orthorhombic Ti2GeO6 (Pbcn) (temperature: 300) was studied in Boltzmann equation in the hybrid HSE06, where its Tr(κ_ph)/3 at 300 K at the HSE06 level equals 7.08 W/(m·K), its HSE06-BTE phonon thermal conductivity at 300 K, minimised over all directions equals 6.25 W/(m·K), its anisotropy factor κ_lat(max)/κ_lat(min) at T = 300 K from the BTE with the HSE06 hybrid functional equals 1.32, its average frequency-normalised phonon broadening at 300 K at the HSE06 level equals 2.6 % and its relative coherence contribution to the lattice thermal conductivity at 300 K (BTE, HSE06) equals 15.14 %.

tetragonal PaBO4 (I4_1/amd) (temperature: 300) was studied in Boltzmann equation in the hybrid HSE06, where its Tr(κ_ph)/3 at 300 K at the HSE06 level equals 11.6 W/(m·K), its HSE06-BTE phonon thermal conductivity at 300 K, minimised over all directions equals 10.17 W/(m·K), its anisotropy factor κ_lat(max)/κ_lat(min) at T = 300 K from the BTE with the HSE06 hybrid functional equals 1.42, its average phonon linewidth as a percentage of frequency at 300 K from a BTE calculation at the HSE06 level equals 1.18 % and its relative coherence contribution to the lattice thermal conductivity at 300 K (BTE, HSE06) equals 3.10 %.

Within Boltzmann equation in the hybrid HSE06, tetragonal ZnGa2GeP4 (I-4) (temperature: 300) is found to have a Tr(κ_ph)/3 at 300 K at the HSE06 level of 60.7 W/(m·K), a HSE06-BTE phonon thermal conductivity at 300 K, minimised over all directions of 57.64 W/(m·K), an anisotropy factor κ_lat(max)/κ_lat(min) at T = 300 K from the BTE with the HSE06 hybrid functional of 1.08, an average phonon linewidth as a percentage of frequency at 300 K from a BTE calculation at the HSE06 level of 0.55 % and a relative coherence contribution to the lattice thermal conductivity at 300 K (BTE, HSE06) of 0.22 %.

Within Boltzmann equation in the hybrid HSE06, zincblende magnesium sulfide (temperature: 300) is found to have a Tr(κ_ph)/3 at 300 K at the HSE06 level of 42.3 W/(m·K), a HSE06-BTE phonon thermal conductivity at 300 K, minimised over all directions of 42.28 W/(m·K), an anisotropy factor κ_lat(max)/κ_lat(min) at T = 300 K from the BTE with the HSE06 hybrid functional of 1.00, an average phonon linewidth as a percentage of frequency at 300 K from a BTE calculation at the HSE06 level of 0.65 % and a relative coherence contribution to the lattice thermal conductivity at 300 K (BTE, HSE06) of 0.45 %.

CuBS2 (I-42d) (temperature: 300) was studied in Boltzmann equation in the hybrid HSE06, where its Tr(κ_ph)/3 at 300 K at the HSE06 level equals 10.8 W/(m·K), its HSE06-BTE phonon thermal conductivity at 300 K, minimised over all directions equals 10.19 W/(m·K), its anisotropy factor κ_lat(max)/κ_lat(min) at T = 300 K from the BTE with the HSE06 hybrid functional equals 1.17, its average phonon linewidth as a percentage of frequency at 300 K from a BTE calculation at the HSE06 level equals 1.78 % and its relative coherence contribution to the lattice thermal conductivity at 300 K (BTE, HSE06) equals 2.18 %.

Within Boltzmann equation in the hybrid HSE06, monoclinic lithium nickel oxide (LiNiO2) (C2/m) (temperature: 300) (remark: without scattering by spins) is found to have a Tr(κ_ph)/3 at 300 K at the HSE06 level of 14.1 W/(m·K), a HSE06-BTE phonon thermal conductivity at 300 K, minimised over all directions of 5.28 W/(m·K) and an anisotropy factor κ_lat(max)/κ_lat(min) at T = 300 K from the BTE with the HSE06 hybrid functional of 4.71.

Within Boltzmann equation in the hybrid HSE06, rhombohedral lanthanum oxide (La2O3) (R-3c) (temperature: 300) is found to have a Tr(κ_ph)/3 at 300 K at the HSE06 level of 5.6 W/(m·K), a HSE06-BTE phonon thermal conductivity at 300 K, minimised over all directions of 4.79 W/(m·K), an anisotropy factor κ_lat(max)/κ_lat(min) at T = 300 K from the BTE with the HSE06 hybrid functional of 1.24, an average phonon linewidth as a percentage of frequency at 300 K from a BTE calculation at the HSE06 level of 3.13 % and a relative coherence contribution to the lattice thermal conductivity at 300 K (BTE, HSE06) of 6.64 %.

Within Boltzmann equation in the hybrid HSE06, Cs3RbHf2O6 (Ama2) (temperature: 300) is found to have a Tr(κ_ph)/3 at 300 K at the HSE06 level of 0.88 W/(m·K), a HSE06-BTE phonon thermal conductivity at 300 K, minimised over all directions of 0.50 W/(m·K), an anisotropy factor κ_lat(max)/κ_lat(min) at T = 300 K from the BTE with the HSE06 hybrid functional of 3.03, an average phonon linewidth as a percentage of frequency at 300 K from a BTE calculation at the HSE06 level of 5.80 % and a relative coherence contribution to the lattice thermal conductivity at 300 K (BTE, HSE06) of 37.00 %.

rhombohedral Mg16Cr3S19 (R3) (temperature: 300) was studied in Boltzmann equation in the hybrid HSE06 (remark: without scattering by spins), where its Tr(κ_ph)/3 at 300 K at the HSE06 level equals 4.42 W/(m·K), its HSE06-BTE phonon thermal conductivity at 300 K, minimised over all directions equals 4.39 W/(m·K) and its anisotropy factor κ_lat(max)/κ_lat(min) at T = 300 K from the BTE with the HSE06 hybrid functional equals 1.02.

Within Boltzmann equation in the hybrid HSE06, YbS2 (Pa-3) (temperature: 300) is found to have a Tr(κ_ph)/3 at 300 K at the HSE06 level of 2.4 W/(m·K), a HSE06-BTE phonon thermal conductivity at 300 K, minimised over all directions of 2.35 W/(m·K), an anisotropy factor κ_lat(max)/κ_lat(min) at T = 300 K from the BTE with the HSE06 hybrid functional of 1.00, an average phonon linewidth as a percentage of frequency at 300 K from a BTE calculation at the HSE06 level of 1.90 % and a relative coherence contribution to the lattice thermal conductivity at 300 K (BTE, HSE06) of 4.30 %.

spinel Cu2GeO4 (temperature: 300) was studied in Boltzmann equation in the hybrid HSE06 (remark: without scattering by spins), where its Tr(κ_ph)/3 at 300 K at the HSE06 level equals 22.3 W/(m·K), its HSE06-BTE phonon thermal conductivity at 300 K, minimised over all directions equals 6.21 W/(m·K) and its anisotropy factor κ_lat(max)/κ_lat(min) at T = 300 K from the BTE with the HSE06 hybrid functional equals 4.88.

orthorhombic beryllium iodide (BeI2) (Pna2_1) (temperature: 300) was studied in Boltzmann equation in the hybrid HSE06, where its Tr(κ_ph)/3 at 300 K at the HSE06 level equals 1.08 W/(m·K), its HSE06-BTE phonon thermal conductivity at 300 K, minimised over all directions equals 0.80 W/(m·K), its anisotropy factor κ_lat(max)/κ_lat(min) at T = 300 K from the BTE with the HSE06 hybrid functional equals 1.65, its average phonon linewidth as a percentage of frequency at 300 K from a BTE calculation at the HSE06 level equals 2.10 % and its relative coherence contribution to the lattice thermal conductivity at 300 K (BTE, HSE06) equals 9.00 %.

MnSc2S4 (Fd-3m) (temperature: 300) was studied in Boltzmann equation in the hybrid HSE06 (remark: without scattering by spins), where its Tr(κ_ph)/3 at 300 K at the HSE06 level equals 9.6 W/(m·K), its HSE06-BTE phonon thermal conductivity at 300 K, minimised over all directions equals 9.59 W/(m·K) and its anisotropy factor κ_lat(max)/κ_lat(min) at T = 300 K from the BTE with the HSE06 hybrid functional equals 1.00.

orthorhombic HfSnO4 (Cmmm) (temperature: 300) was studied in Boltzmann equation in the hybrid HSE06, where its Tr(κ_ph)/3 at 300 K at the HSE06 level equals 33.9 W/(m·K), its HSE06-BTE phonon thermal conductivity at 300 K, minimised over all directions equals 25.34 W/(m·K), its anisotropy factor κ_lat(max)/κ_lat(min) at T = 300 K from the BTE with the HSE06 hybrid functional equals 1.92, its average phonon linewidth as a percentage of frequency at 300 K from a BTE calculation at the HSE06 level equals 1.03 % and its relative coherence contribution to the lattice thermal conductivity at 300 K (BTE, HSE06) equals 0.97 %.

Within Boltzmann equation in the hybrid HSE06, tetragonal ZnSnTeO6 (P4_2nm) (temperature: 300) is found to have a Tr(κ_ph)/3 at 300 K at the HSE06 level of 14.5 W/(m·K), a HSE06-BTE phonon thermal conductivity at 300 K, minimised over all directions of 14.46 W/(m·K), an anisotropy factor κ_lat(max)/κ_lat(min) at T = 300 K from the BTE with the HSE06 hybrid functional of 1.00, an average phonon linewidth as a percentage of frequency at 300 K from a BTE calculation at the HSE06 level of 1.25 % and a relative coherence contribution to the lattice thermal conductivity at 300 K (BTE, HSE06) of 2.50 %.

CuTaO3 (R-3c) (temperature: 300) was studied in Boltzmann equation in the hybrid HSE06, where its Tr(κ_ph)/3 at 300 K at the HSE06 level equals 5.62 W/(m·K), its HSE06-BTE phonon thermal conductivity at 300 K, minimised over all directions equals 5.30 W/(m·K), its anisotropy factor κ_lat(max)/κ_lat(min) at T = 300 K from the BTE with the HSE06 hybrid functional equals 1.18, its average frequency-normalised phonon broadening at 300 K at the HSE06 level equals 4.1 % and its relative coherence contribution to the lattice thermal conductivity at 300 K (BTE, HSE06) equals 10.45 %.

rhombohedral Al2HfTi2O9 (R-3c) (temperature: 300) was studied in Boltzmann equation in the hybrid HSE06, where its Tr(κ_ph)/3 at 300 K at the HSE06 level equals 6.8 W/(m·K), its HSE06-BTE phonon thermal conductivity at 300 K, minimised over all directions equals 6.57 W/(m·K), its anisotropy factor κ_lat(max)/κ_lat(min) at T = 300 K from the BTE with the HSE06 hybrid functional equals 1.05, its average phonon linewidth as a percentage of frequency at 300 K from a BTE calculation at the HSE06 level equals 1.73 % and its relative coherence contribution to the lattice thermal conductivity at 300 K (BTE, HSE06) equals 9.71 %.

β-cristobalite-type germanium dioxide (I-42d) (temperature: 300) was studied in Boltzmann equation in the hybrid HSE06, where its Tr(κ_ph)/3 at 300 K at the HSE06 level equals 10.2 W/(m·K), its HSE06-BTE phonon thermal conductivity at 300 K, minimised over all directions equals 8.01 W/(m·K), its anisotropy factor κ_lat(max)/κ_lat(min) at T = 300 K from the BTE with the HSE06 hybrid functional equals 1.41, its average phonon linewidth as a percentage of frequency at 300 K from a BTE calculation at the HSE06 level equals 1.84 % and its relative coherence contribution to the lattice thermal conductivity at 300 K (BTE, HSE06) equals 1.98 %. In the lab, GeO2 (P42/mnm) shows a thermal conductivity of 52.9 W/(m K) (film, 1100 nm, along c, 300 K, time-domain thermoreflectance).

tetragonal BePtS2 (P4_2/mmc) (temperature: 300) was studied in Boltzmann equation in the hybrid HSE06, where its Tr(κ_ph)/3 at 300 K at the HSE06 level equals 70.0 W/(m·K), its HSE06-BTE phonon thermal conductivity at 300 K, minimised over all directions equals 32.60 W/(m·K), its anisotropy factor κ_lat(max)/κ_lat(min) at T = 300 K from the BTE with the HSE06 hybrid functional equals 2.72, its average phonon linewidth as a percentage of frequency at 300 K from a BTE calculation at the HSE06 level equals 0.30 % and its relative coherence contribution to the lattice thermal conductivity at 300 K (BTE, HSE06) equals 0.00 %.

Within Boltzmann equation in the hybrid HSE06, KTaO3 (Pm-3m) (temperature: 300) is found to have a Tr(κ_ph)/3 at 300 K at the HSE06 level of 6.4 W/(m·K), a HSE06-BTE phonon thermal conductivity at 300 K, minimised over all directions of 6.43 W/(m·K), an anisotropy factor κ_lat(max)/κ_lat(min) at T = 300 K from the BTE with the HSE06 hybrid functional of 1.00, an average phonon linewidth as a percentage of frequency at 300 K from a BTE calculation at the HSE06 level of 4.74 % and a relative coherence contribution to the lattice thermal conductivity at 300 K (BTE, HSE06) of 9.98 %. As measured, it has a thermal conductivity of 13.1 W/(m K) (300 K).

cubic MgRh2S4 (Fd-3m) (temperature: 300) was studied in Boltzmann equation in the hybrid HSE06, where its Tr(κ_ph)/3 at 300 K at the HSE06 level equals 31.1 W/(m·K), its HSE06-BTE phonon thermal conductivity at 300 K, minimised over all directions equals 31.12 W/(m·K), its anisotropy factor κ_lat(max)/κ_lat(min) at T = 300 K from the BTE with the HSE06 hybrid functional equals 1.00, its average phonon linewidth as a percentage of frequency at 300 K from a BTE calculation at the HSE06 level equals 0.34 % and its relative coherence contribution to the lattice thermal conductivity at 300 K (BTE, HSE06) equals 0.92 %.

Within Boltzmann equation in the hybrid HSE06, Al2GeTe (I-42d) (temperature: 300) is found to have a Tr(κ_ph)/3 at 300 K at the HSE06 level of 22.4 W/(m·K), a HSE06-BTE phonon thermal conductivity at 300 K, minimised over all directions of 21.61 W/(m·K), an anisotropy factor κ_lat(max)/κ_lat(min) at T = 300 K from the BTE with the HSE06 hybrid functional of 1.05, an average phonon linewidth as a percentage of frequency at 300 K from a BTE calculation at the HSE06 level of 0.75 % and a relative coherence contribution to the lattice thermal conductivity at 300 K (BTE, HSE06) of 0.68 %.

Within Boltzmann equation in the hybrid HSE06, rhombohedral yttrium oxide (Y2O3) (R-3c) (temperature: 300) is found to have a Tr(κ_ph)/3 at 300 K at the HSE06 level of 13.1 W/(m·K), a HSE06-BTE phonon thermal conductivity at 300 K, minimised over all directions of 12.50 W/(m·K), an anisotropy factor κ_lat(max)/κ_lat(min) at T = 300 K from the BTE with the HSE06 hybrid functional of 1.07, an average phonon linewidth as a percentage of frequency at 300 K from a BTE calculation at the HSE06 level of 1.65 % and a relative coherence contribution to the lattice thermal conductivity at 300 K (BTE, HSE06) of 2.65 %. Experimentally, Y2O3 (Ia-3) has a thermal conductivity of 12.8 W/(m K) (295 K).

orthorhombic NbSbO5 (Imma) (temperature: 300) was studied in Boltzmann equation in the hybrid HSE06, where its Tr(κ_ph)/3 at 300 K at the HSE06 level equals 16.6 W/(m·K), its HSE06-BTE phonon thermal conductivity at 300 K, minimised over all directions equals 7.84 W/(m·K), its anisotropy factor κ_lat(max)/κ_lat(min) at T = 300 K from the BTE with the HSE06 hybrid functional equals 3.60, its average phonon linewidth as a percentage of frequency at 300 K from a BTE calculation at the HSE06 level equals 2.00 % and its relative coherence contribution to the lattice thermal conductivity at 300 K (BTE, HSE06) equals 4.00 %.

Within Boltzmann equation in the hybrid HSE06, orthorhombic Cs2Te3 (Cmc2_1) (temperature: 300) is found to have a Tr(κ_ph)/3 at 300 K at the HSE06 level of 0.26 W/(m·K), a HSE06-BTE phonon thermal conductivity at 300 K, minimised over all directions of 0.24 W/(m·K), an anisotropy factor κ_lat(max)/κ_lat(min) at T = 300 K from the BTE with the HSE06 hybrid functional of 1.25, an average phonon linewidth as a percentage of frequency at 300 K from a BTE calculation at the HSE06 level of 5.91 % and a relative coherence contribution to the lattice thermal conductivity at 300 K (BTE, HSE06) of 26.75 %.

Within Boltzmann equation in the hybrid HSE06, monoclinic MgCo2V2O8 (C2/m) (temperature: 300) (remark: without scattering by spins) is found to have a Tr(κ_ph)/3 at 300 K at the HSE06 level of 5.7 W/(m·K), a HSE06-BTE phonon thermal conductivity at 300 K, minimised over all directions of 5.00 W/(m·K) and an anisotropy factor κ_lat(max)/κ_lat(min) at T = 300 K from the BTE with the HSE06 hybrid functional of 1.28.

T′-phase lanthanum cuprate (temperature: 300) was studied in Boltzmann equation in the hybrid HSE06 (remark: without scattering by spins, k-mesh untested), where its Tr(κ_ph)/3 at 300 K at the HSE06 level equals 7.2 W/(m·K), its HSE06-BTE phonon thermal conductivity at 300 K, minimised over all directions equals 4.54 W/(m·K) and its anisotropy factor κ_lat(max)/κ_lat(min) at T = 300 K from the BTE with the HSE06 hybrid functional equals 1.88.

Within Boltzmann equation in the hybrid HSE06, zincblende zinc oxide (temperature: 300) is found to have a Tr(κ_ph)/3 at 300 K at the HSE06 level of 59.6 W/(m·K), a HSE06-BTE phonon thermal conductivity at 300 K, minimised over all directions of 59.62 W/(m·K), an anisotropy factor κ_lat(max)/κ_lat(min) at T = 300 K from the BTE with the HSE06 hybrid functional of 1.00, an average phonon linewidth as a percentage of frequency at 300 K from a BTE calculation at the HSE06 level of 0.82 % and a relative coherence contribution to the lattice thermal conductivity at 300 K (BTE, HSE06) of 0.66 %. Experimentally, ZnO (P63mc) has a thermal conductivity of 54 W/(m K) (300 K, handbook value).

Within Boltzmann equation in the hybrid HSE06, tetragonal CuBe2BS4 (I-4) (temperature: 300) is found to have a Tr(κ_ph)/3 at 300 K at the HSE06 level of 23.0 W/(m·K), a HSE06-BTE phonon thermal conductivity at 300 K, minimised over all directions of 21.27 W/(m·K), an anisotropy factor κ_lat(max)/κ_lat(min) at T = 300 K from the BTE with the HSE06 hybrid functional of 1.12, an average phonon linewidth as a percentage of frequency at 300 K from a BTE calculation at the HSE06 level of 0.75 % and a relative coherence contribution to the lattice thermal conductivity at 300 K (BTE, HSE06) of 0.58 %.

monoclinic Cs2RbCa2VMo2O12 (C2/c) (temperature: 300) was studied in Boltzmann equation in the hybrid HSE06, where its Tr(κ_ph)/3 at 300 K at the HSE06 level equals 0.70 W/(m·K), its HSE06-BTE phonon thermal conductivity at 300 K, minimised over all directions equals 0.56 W/(m·K), its anisotropy factor κ_lat(max)/κ_lat(min) at T = 300 K from the BTE with the HSE06 hybrid functional equals 1.53, its average phonon linewidth as a percentage of frequency at 300 K from a BTE calculation at the HSE06 level equals 5.64 % and its relative coherence contribution to the lattice thermal conductivity at 300 K (BTE, HSE06) equals 51.46 %.

trigonal LaZnSiH (P3m1) (temperature: 300) was studied in Boltzmann equation in the hybrid HSE06, where its Tr(κ_ph)/3 at 300 K at the HSE06 level equals 7.8 W/(m·K), its HSE06-BTE phonon thermal conductivity at 300 K, minimised over all directions equals 6.47 W/(m·K), its anisotropy factor κ_lat(max)/κ_lat(min) at T = 300 K from the BTE with the HSE06 hybrid functional equals 1.30, its average phonon linewidth as a percentage of frequency at 300 K from a BTE calculation at the HSE06 level equals 2.05 % and its relative coherence contribution to the lattice thermal conductivity at 300 K (BTE, HSE06) equals 0.54 %.

orthorhombic ZnGa2GeN4 (Pmn2_1) (temperature: 300) was studied in Boltzmann equation in the hybrid HSE06, where its Tr(κ_ph)/3 at 300 K at the HSE06 level equals 93.0 W/(m·K), its HSE06-BTE phonon thermal conductivity at 300 K, minimised over all directions equals 89.29 W/(m·K), its anisotropy factor κ_lat(max)/κ_lat(min) at T = 300 K from the BTE with the HSE06 hybrid functional equals 1.10, its average phonon linewidth as a percentage of frequency at 300 K from a BTE calculation at the HSE06 level equals 0.45 % and its relative coherence contribution to the lattice thermal conductivity at 300 K (BTE, HSE06) equals 0.25 %.